PBEsol gives hexagonal GaInO3 a volume of 11.5 Å³ per atom. In the lab, GaInO3 (P63/mmc) shows a volume of 11.42 Å³/atom (diffraction). r2SCAN predicts that CsScSe2 [C2/c] has a mean electronic relative permittivity of 3.685 and a long-wavelength refractive index (mean over directions) of 1.920. MACE-MPA-0 (machine-learned potential) predicts that AgRhS2 [R-3m] has a volume of 20.1 Å³ per atom. vdW-DF2 gives Nb2GaC [R3m] a calculated band gap of 0.00 eV. PET-MAD-S 1.6+D3(BJ) (machine-learned potential) predicts that Br3ClH2Sc2 [P3m1] has a formation energy of -1.76 eV per atom. MACE-MPA-0 (machine-learned potential) predicts that NbO4Sr2 [I4/mmm] has a volume of 15.0 Å³ per atom. SevenNet-0 (machine-learned potential) gives GaHfMoZr [P4mm] a formation energy of -0.34 eV per atom. SCAN predicts that BiLiSr [P4/nmm] (remark: doubtful: it includes the strain energy of another functional's geometry) has a formation energy of -0.93 eV per atom. r2SCAN predicts that KO [P42/mnm] (remark: doubtful: it relaxed to a cell whose proportions differ from the given one's by over 8%) has an onset of strong absorption (10 per μm) of 5.808 eV, a reflectance at 589 nm of 5.824 %, a refractive index at 589 nm of 1.636, an extinction coefficient at 589 nm of 0.000, a refractive index at 193 nm of 1.750 and an extinction coefficient at 193 nm of 0.295. DD-r2SCANH gives CdPb4S3Se2 [I4mm] a calculated band gap of 0.84 eV. N12 gives Na2Ag2SeTe [P-6m2] an elastic constant C11 of 66.49 GPa, an elastic constant C12 of 72.70 GPa, an elastic constant C13 of 15.44 GPa, an elastic constant C33 of 22.04 GPa and an elastic constant C44 of 9.25 GPa. PBEsol gives Mg3Si2 [P4/mbm] a bulk modulus of 62 GPa. r2SCAN+rVV10 gives AlCuPt2 [P4/mmm] a formation energy of -0.74 eV per atom. PET-MAD-S 1.6 (machine-learned potential) predicts that In3GaP3As [Pm] (at 2 GPa) has a volume of 24.2 Å³ per atom. PET-OMat-S (machine-learned potential) gives Cd2Hg2Te5Zn [R3m] a volume of 35.2 Å³ per atom. r2SCANh gives TlAsF6 [R-3] (-3% biaxial strain in the (11-20) plane) a calculated band gap of 6.00 eV. PET-OMAD-S (machine-learned potential) gives ordered Ca2Si0.5Ge0.5 [R-3m] a bulk modulus of 38 GPa. MACE-MPA-0+D3(BJ) (machine-learned potential) gives Al2Mg2S3Te2 [P-3m1] a shear modulus (Hill average) of 19.03 GPa, a Young's modulus (Hill average) of 49.27 GPa, an elastic constant C11 of 87.58 GPa, an elastic constant C12 of 34.39 GPa, an elastic constant C13 of 15.11 GPa and an elastic constant C33 of 64.27 GPa. PBEsol gives BeC4Mg [Cmmm] a volume of 11.0 Å³ per atom. PBEsol predicts that BrClS2Sn3 [Cm] (using the Pb3S2BrCl cell parameters) (remark: without LO-TO splitting) has a highest zone-center phonon frequency of 241 cm⁻¹. HISS predicts that F6Tl2Zr [P-3m1] (+2% isotropic strain within the (0001) plane) has a calculated smallest direct gap of 6.736 eV. HSE06 predicts that Ta2W2CN3 [Pmm2] has a density of states within about 0.2 eV of the Fermi level of 0.276 states/eV per atom. MACE-MPA-0 (machine-learned potential) gives GePtZr [F-43m] (6 GPa) a volume of 19.2 Å³ per atom. Experiment gives GePtZr (Pnma) at ambient pressure a volume of 16.91 Å³/atom (295 K, diffraction). HSE06 predicts that HfS4Sn [I-4] has a calculated smallest direct gap of 2.725 eV. PET-MAD-S 1.6 (machine-learned potential) predicts that CMo2N3Nb2 [P3m1] has an elastic constant C44 of 203.1 GPa, a Poisson's ratio (Hill average) of 0.217, a longitudinal speed of sound in a polycrystal of 7.725 km/s, a transverse speed of sound in a polycrystal of 4.644 km/s and an elastic Debye temperature of 696.8 K. HSE06 predicts that Dy4Pt4BiSb3 [P-43m] has a net magnetic moment of 1.65 μB per atom. r2SCAN gives Be2Se3TeZn2 [Pm] a lattice constant a of 6.447 Å, a lattice constant b of 3.882 Å, a lattice constant c of 6.785 Å, a density of 5.019 g/cm³, a mean distance to the nearest neighbour of 2.337 Å and a β of the conventional cell of 90.42 °. SOGGA11 predicts that wurtzite GaN [P63mc] (+2.4% uniaxial strain along [1-100]) has a volume of 11.5 Å³ per atom. Experimentally, unstrained GaN (P63mc) has a volume of 11.52 Å³/atom (diffraction). optB88-vdW predicts that Ca2PbSn3Te6 [C2] (remark: doubtful) has a mean electron effective mass of 0.14 electron masses. PBEsol predicts that K2Cd2SPo2 [C2/m] has a formation energy of -0.67 eV per atom. HSE12s gives Al2MoPt3 [P4/mmm] a volume of 14.4 Å³ per atom. PBEsol predicts that Ge2HfO8Sn [C2/m] (remark: without LO-TO splitting) has a highest zone-center phonon frequency of 788 cm⁻¹.